Calculated properties

| Crystal | Space group | System | Functional | Remark | Highest Γ-point phonon frequency [cm⁻¹] | experimental value |
|---|---|---|---|---|---|---|
| intermetallic TaNbWMo | P4mm | - | HSE06 | without LO-TO splitting | 266 | - |
| β-As2Te3 | R-3m | +1.6% biaxial strain in the (0001) plane | LDA | without LO-TO splitting | 188 | unstrained As2Te3 (R-3m): highest zone-centre phonon = 198.3 cm⁻¹ (powder, 295 K, Raman scattering) |
| AgTl2AsS2 | I-4m2 | P = 1 GPa | MACE-MPA-0 (machine-learned potential) | without LO-TO splitting | 217 | - |
| cobalt aluminum germanide Co5Al4Ge | P4/mmm | uniaxial strain ε = +0.5% along [001] | r²SCAN | doubtful: the run may have ended in a false, metastable or unconverged electronic or spin state; without LO-TO splitting | 368 | - |
| zinc tin oxide ZnSnO3 | Amm2 | - | GGA-PBEsol | without LO-TO splitting | 720 | - |
| cuprite Cu2O | - | - | r²SCAN | without LO-TO splitting | 646 | highest zone-centre phonon = 605 cm⁻¹ (cuprite, single crystal, infrared reflectance with Kramers-Kronig transformation) |
| BaBi2O4 | C2/m | at 4.5 GPa | HSE06+D3(BJ) | without LO-TO splitting | 694 | - |
| barium silver silicide BaAgSi | P6_3/mmc | - | HSE06 | without LO-TO splitting | 240 | - |